Simulation summary

crystal & experimental value & theory & V/N [Å³ per atom] \\
\hline
β-AlNi & volume 11.96 Å³/atom (diffraction) & LAK & 12 \\